Ta2AsP (space group Imm2) by DFT-PBE => V/N 16.8 Å³/atom
Ge3Si5 (space group R3m) by GFN1-xTB (tight binding) => V/N 22.8 Å³/atom
scandium copper sulfide ScCuS2 (space group P3m1), -0.8% uniaxial strain along [0001] by MACE-MPA-0 (machine-learned potential) => V/N 18.3 Å³/atom; vs experimental value: unstrained ScCuS2 (P3m1): volume = 18.40 Å³/atom (diffraction)
Mn-Fe-Co-Ni compound MnFe2Co8Ni (space group Cmm2), -3.6% biaxial strain in the (001) plane by SevenNet-l3i5 (machine-learned potential) => V/N 11.0 Å³/atom
hafnium tantalum carbide HfTaC2 (space group R-3m), -0.5% biaxial strain in the (0001) plane by DFT-PBE => V/N 11.8 Å³/atom
SnGeO4 (space group Cmmm) by DFT-PBE => V/N 11.2 Å³/atom
tetragonal Mn2Sb (space group P4/nmm) by DFT-r2SCAN (remark: not the ground state) => V/N 18.5 Å³/atom; vs experimental value: volume = 18.17 Å³/atom (diffraction)
LiCSe2 (space group P2_1/c) by SevenNet-0 (machine-learned potential) (remark: doubtful: it relaxed to a cell whose proportions differ from the given one's by over 8%) => V/N 19.8 Å³/atom
Mg2Pb (magnesium plumbide) (space group Fm-3m) by PET-OMAD-S (machine-learned potential) => V/N 26.5 Å³/atom; vs experimental value: volume = 26.38 Å³/atom (293 K, diffraction)
MnB2 (manganese diboride) (space group P6/mmm), at 5 GPa by PET-OMat-S (machine-learned potential) => V/N 7.3 Å³/atom; vs experimental value: MnB2 (P6/mmm) at ambient pressure: volume = 7.93 Å³/atom (diffraction)
InGaPAs (space group Pmm2) by DFT-r2SCAN => V/N 24.2 Å³/atom
hafnium chromium nitride Hf4CrN5 (space group I4/m) by DFT-r2SCAN => V/N 11.2 Å³/atom
molybdenum rhenium selenide MoReSe4 (space group P-6m2), at 3 GPa by rev-vdW-DF2 => V/N 19.1 Å³/atom
Ba3SrZr2O8 (space group Amm2), -1.5% uniaxial strain along [001] by DFT-PBE => V/N 17.1 Å³/atom
orthorhombic tridymite (silica) (space group C222_1) by rigid-ion Morse (force field) => V/N 15.2 Å³/atom; vs experimental value: volume = 15.08 Å³/atom (diffraction)
Mn3C (trimanganese carbide) (space group Pnma) by DFT-r2SCAN => V/N 8.9 Å³/atom
PbCoOSe (space group Cmcm) by DFT-PBEsol => V/N 18.2 Å³/atom
K2AuF4 (space group C2/m), started as C2/m by SevenNet-0 (machine-learned potential) => V/N 18.6 Å³/atom
AlB3As4 (space group Imm2) by PET-MAD-S 1.6+D3(BJ) (machine-learned potential) (remark: doubtful: it relaxed to a cell whose proportions differ from the given one's by over 8%) => V/N 20.7 Å³/atom
SnS (tin monosulfide) (space group Pnma), -1% uniaxial strain along [001] by SevenNet-l3i5 (machine-learned potential) => V/N 25.4 Å³/atom; vs experimental value: unstrained SnS (Pnma): volume = 24.31 Å³/atom (diffraction)
Al2AsSb (space group F-43m) by MACE-MPA-0 (machine-learned potential) => V/N 26.4 Å³/atom
Al2NP (space group R3m) by CHGNet 0.3.0 (machine-learned potential) (remark: doubtful: it relaxed to a cell whose proportions differ from the given one's by over 8%) => V/N 15.0 Å³/atom
ruthenium cobalt nickel silicide Ru2Co2NiSi10 (space group R3m), -1.5% uniaxial strain along [0001] by DFT-PBE => V/N 13.7 Å³/atom
titanium niobium vanadium nitride TiNb4VN6 (space group Pmm2), at 12 GPa by PET-OMAD-S (machine-learned potential) => V/N 9.7 Å³/atom